MACE-MPA-0 (machine-learned potential) run on RuCo2NiSi8 [R3m, no. 160], -3% uniaxial strain along [1-100] finished: volume = 13.5 Å³/atom
PBE run on CoAsP [P2_1, no. 4], -3.6% biaxial strain in the (001) plane finished: lattice constant a = 5.544 Å, lattice constant b = 5.529 Å, lattice constant c = 5.852 Å, density = 6.643 g/cm³, mean distance to the nearest neighbour = 2.232 Å, shortest distance from P to its first shell of neighbours = 2.219 Å
PBE+D3(BJ) run on Mo2Se3Te [Imm2, no. 44], +1.5% biaxial strain in the (010) plane finished: lattice constant a = 3.383 Å, lattice constant b = 25.91 Å, lattice constant c = 5.848 Å, density = 7.210 g/cm³, mean distance to the nearest neighbour = 2.569 Å, shortest distance from Se to its first shell of neighbours = 2.528 Å
HSE06@PBE run on BaTlSiH [P3m1, no. 156] finished: calculated smallest direct gap = 0.376 eV
PBE+D3(BJ) run on AgP2NbSe6 [C2, no. 5] finished: density = 5.305 g/cm³, mean distance to the nearest neighbour = 2.331 Å, lattice constant a = 6.224 Å, lattice constant b = 11.72 Å, lattice constant c = 6.584 Å, β of the conventional cell = 106.2 °
PBE run on Ca2SrZr3O9 [P4/mmm, no. 123] finished: volume = 14.3 Å³/atom
r2SCAN run on Pt2ZnCoO4 [P2/m, no. 10] (remark: doubtful: the average over energy may be far from the value at the Fermi level itself, and can even change the other way) finished: density of states within about 0.2 eV of the Fermi level = 0.535 states/eV per atom
PET-OMat-S (machine-learned potential) run on Ge3Si3N8 [Pm, no. 6], +0.5% uniaxial strain along [100] finished: volume = 11.7 Å³/atom
PBEsol run on MnCoAl2 [P4/mmm, no. 123] finished: density of states within about 0.2 eV of the Fermi level = 0.650 states/eV per atom, mean Fermi velocity = 3.075 10⁵ m/s, spin polarisation near the Fermi level = -64.31 %, largest spin moment on one atom = 1.546 μB
PBEsol run on VNbCN [P4/mmm, no. 123], +1.2% biaxial strain in the (001) plane finished: strain normal to the (001) plane = -0.509 %
PBE run on wurtzite SiGe finished: lowest optical phonon at the zone centre (negative if imaginary) = 71.44 cm⁻¹
r2SCAN run on BaSnZr2O6 [Pmm2, no. 25], +0.5% biaxial strain in the (001) plane finished: longest distance from O to its first shell of neighbours = 2.380 Å
LDA run on BN [P-6m2, no. 187] (remark: without LO-TO splitting) finished: top optical phonon = 1391 cm-1; vs observed: BN (hexagonal, AA' stacking, P63/mmc): highest zone-centre phonon = 1366 cm⁻¹ (Raman spectroscopy)
GFN1-xTB (tight binding) run on Ga3AlO6 [Cm], -0.75% biaxial strain in the (010) plane finished: volume = 11.0 Å³/atom
WC run on Pt2MnGa [Fm-3m, no. 225] finished: energy of formation = -0.43 eV/atom
LDA run on WMo3S8 [Imm2, no. 44] finished: hole mass (harmonic mean over directions) = 0.689 m_e
SevenNet-0 (machine-learned potential) run on AlNiCu [P3m1] finished: volume = 12.5 Å³/atom
PET-MAD-S 1.6 (machine-learned potential) run on hexagonal close-packed Ru, at 2 GPa (remark: without LO-TO splitting) finished: top optical phonon = 234 cm-1
rigid-ion Morse (force field) run on pyrite-type GeO2, at 12 GPa finished: lowest optical phonon at the zone centre (negative if imaginary) = 190.0 cm⁻¹
PET-OMat-S (machine-learned potential) run on TiIr2NiSi4 [Pm, no. 6], +3.38% shear strain between [100] and [010] finished: energy relative to the unstrained cell = 1.137 meV/atom, shear stress = 0.750 GPa
MACE-MPA-0 (machine-learned potential) run on CoPtPAs [Pmm2] finished: energy of formation = -0.26 eV/atom
PBEsol run on In5GaPAs5 [P3m1, no. 156] finished: energy of formation = -0.19 eV/atom
PBEsol run on skutterudite LaRu4P12, -0.5% biaxial strain in the (001) plane (remark: doubtful) finished: density of states within about 0.4 eV of the Fermi level = 0.171 states/eV per atom
CHGNet 0.3.0 (machine-learned potential) run on InGaPSb [Pmm2, no. 25] (remark: doubtful: it relaxed to a cell whose proportions differ from the given one's by over 8%; without LO-TO splitting) finished: top optical phonon = 213 cm-1